Simulation summary

1. tetragonal BaNi2As2 (I4/mmm): PET-OMat-S (machine-learned potential) formation energy -0.6 eV/atom
2. Bi2Sb2S3Te3 (Cm), neutral Te-on-S antisite (site 3 of 3), 30-atom cell: HSE06@PBE calculated widest gap near the Fermi level 0.573 eV, calculated gap between filled and empty levels 0.573 eV
3. BP (I-4m2), Be substituting for B, under +1.5% of biaxial strain in the (001) plane, 1 in 16: MACE-MPA-0 (machine-learned potential) substitution energy 0.7 eV
4. tin monophosphide (I4mm), (110) slab, 10.8 Å film: WC (remark: doubtful) density of states within about 0.2 eV of the Fermi level 0.491 states/eV per atom
5. Ga4AlAs5 (Imm2), (100) surface, 8.1 Å film: PBEsol mean distance to the nearest neighbour 2.446 Å, distance between the film's outermost nuclei 6.570 Å, shortest distance between two atoms 2.430 Å
6. GeSiO4 (Cmmm), (100) surface, 15.2 Å film: PBEsol electron affinity 5.2 eV
7. CaMgSnPBr3 (Pmmm): r2SCAN (remark: doubtful: the cell and its end members may not have kept one structure) energy of mixing from Mg2SnPBr3 and Ca2SnPBr3 in the P4/mmm structure 14.64 meV/atom
8. W2MoSi6, (001) film, about 10 Å thick ({100} on the underlying tetragonal axes), with Nb for the outermost W: PBEsol work function 4.9 eV
9. InAl2P2As (Imm2), neutral As-on-In antisite, 30-atom cell, from the pure elements: MACE-MPA-0 (machine-learned potential) formation energy 1.4 eV
10. YGaAl2O6 (R32): PBEsol density 5.287 g/cm³, mean distance to the nearest neighbour 1.897 Å, lattice constant a 5.112 Å, lattice constant c 12.85 Å, mean distance from Y to its 3 nearest neighbours 2.132 Å, mean distance from Ga to its 3 nearest neighbours 1.903 Å
11. CdSnPbCl6 (P312): PBEsol electron effective mass 0.37 m_e
12. hexagonal pentavanadium trisilicide, Mo incorporated on the vanadium sublattice (8-fold site), 1 in 20: r2SCAN density of states within about 0.4 eV of the Fermi level 0.721 states/eV per atom, spin polarisation near the Fermi level 12.13 %, largest spin moment on one atom 0.799 μB
13. indium(II) selenide (R3m), free-standing 2D crystal, 3 layers: LDA calculated smallest direct gap 0.720 eV [experiment: bulk InSe (rhombohedral, R3m): smallest direct gap 1.35 eV]
14. Hf3Zr2C5 (R-3m), N substituting for C (next to 6 Zr), 20% N: PBE density of states within about 0.4 eV of the Fermi level 0.162 states/eV per atom
15. Co2NiSi6 (Immm), (100) slab, 7.5 Å film: PBEsol mean distance to the nearest neighbour 2.298 Å, distance between the film's outermost nuclei 5.803 Å, shortest distance between two atoms 2.270 Å
16. Fe3Cu (Pm-3m): PBEsol volume 11 Å³/atom
17. VSnSe4 (C2/m), sheet, 2 layers: PBE+D3(BJ) density of states within about 0.2 eV of the Fermi level 0.482 states/eV per atom, spin polarisation near the Fermi level 53.63 %, largest spin moment on one atom 0.978 μB
18. B27 titanium monosilicide, neutral Ti vacancy, 32-atom cell, Ti-rich: r2SCAN formation energy 3.4 eV
19. ZrSiC2 (P63mc): PBEsol (remark: doubtful) static dielectric constant 20
20. C40 NbSi2 (P6222), (0001) surface, 4.4 Å film: r2SCAN (remark: doubtful: it includes the strain energy of another functional's geometry) surface energy 2.2 J/m2
21. Si2TeS3 (C2), neutral S vacancy (site 1 of 2), 36-atom cell: PBE0 calculated widest gap near the Fermi level 3.643 eV, calculated gap between filled and empty levels 3.643 eV
22. 3R-WS2 (R3m), sheet, 1 layer: HSE06@PBE ionization potential 5.9 eV [experiment: WS2 (R3m): ionisation energy 5.74 eV (film, 1 layer)]
23. Ga2AlN3 (Imm2), (010) surface, 9.5 Å film: r2SCAN calculated smallest direct gap 2.593 eV [experiment: Ga2AlN3 (alloy, P63mc): band gap 4.09 eV (film, photoluminescence peak)]
24. HfNbC2 (P4/mmm): PBEsol density of states within about 0.4 eV of the Fermi level 0.279 states/eV per atom
25. Zn2STe (P3m1), (11-20) surface, 8.1 Å film: PBEsol ionization potential 5.5 eV
26. Ta2ZnS4 (P-3m1): LDA (remark: doubtful) density of states within about 0.2 eV of the Fermi level 0.165 states/eV per atom
27. silicon monophosphide, free-standing 2D crystal: PBEsol electron affinity 4.0 eV
28. W3Al (Immm): PBE volume 16 Å³/atom
29. InGaS2 (P63mc): optB88-vdW electron effective mass 0.16 m_e
30. lithium fluoride: PBEsol volume 8 Å³/atom [experiment: volume 8.17 Å³/atom (diffraction)]
31. PtNiTe2 (R3m), (11-20) surface, 7.8 Å film: PBEsol calculated band gap 0.0 eV
32. PbCa2F6 (P-3m1), (10-10) slab, 13.7 Å film: PBEsol mean distance to the nearest neighbour 2.296 Å, distance between the film's outermost nuclei 12.81 Å, shortest distance between two atoms 2.097 Å